Computed values

orthorhombic GeSc<sub>2</sub>Se<sub>2</sub>Te<sub>2</sub> (space group No. 44) by PBE0 => calculated electronic band gap 1.75 eV
tetragonal YScGaN<sub>3</sub> (space group No. 107) by GGA-PBE => calculated electronic band gap 0.58 eV
In2GeSiO7 (space group Cm) by PBE0@PBE => calculated electronic band gap 4.70 eV
Ca2BiNbO6 (space group Amm2) by HSE06@PBE => calculated electronic band gap 4.33 eV
Bi2SSeTe, isolated sheet, -0.75% biaxial strain in its plane by GGA-PBEsol => calculated electronic band gap 1.25 eV
trigonal HfSnS<sub>3</sub>Se (space group No. 156) by r²SCAN => calculated electronic band gap 0.91 eV
cubic perovskite barium ruthenate, +2% uniaxial deformation along [111] by HSE => calculated electronic band gap 0.00 eV
Li4SrSe2I2 (space group P4/mmm) by HSEsol => calculated electronic band gap 2.97 eV
double perovskite Sr<sub>2</sub>InTaO<sub>6</sub> by DFT-LDA => calculated electronic band gap 3.96 eV [experiment: band gap 3.84 eV (powder, diffuse reflectance)]
Sb2S3 (space group C2/m), +1.5% biaxial strain in the (001) plane by r²SCAN+D3(BJ) => calculated electronic band gap 1.23 eV [experiment: unstrained Sb2S3 (orthorhombic stibnite, Pnma): band gap 1.7 eV (single crystal, optical absorption)]
orthorhombic Al<sub>3</sub>B<sub>5</sub>N<sub>8</sub> (space group No. 25) by rev-vdW-DF2 => calculated electronic band gap 3.45 eV
tetragonal BaSrTi<sub>2</sub>O<sub>6</sub> (BST50) (space group No. 123) by GGA-PBEsol => calculated electronic band gap 1.74 eV [experiment: Ba0.5Sr0.5TiO3 (alloy, Pm-3m): optical gap 3.05 eV (film, spin-coated at 5500 rpm on Si(100), annealed 850 C, reflectance Tauc plot)]
geikielite (magnesium titanate) (space group No. 148) by GGA-PBEsol => calculated electronic band gap 3.59 eV [experiment: band gap 3.7 eV (geikielite)]
trigonal YLuO<sub>3</sub> (space group No. 156), -2% (11-20) biaxial strain by HSE06@PBE => calculated electronic band gap 6.05 eV
Th2Cu (space group I4/mcm) by rev-vdW-DF2 => calculated electronic band gap 0.00 eV [experiment: band gap 0 eV (a metal, no gap)]
GeSi4 (space group R3m), +3% uniaxial strain along [0001], other dimensions held by DFT-LDA => calculated electronic band gap 0.43 eV [experiment: Si0.8Ge0.2 (alloy, amorphous): optical gap 1.62 eV (film, hydrogenated (a-Si1-xGex:H), glow discharge)]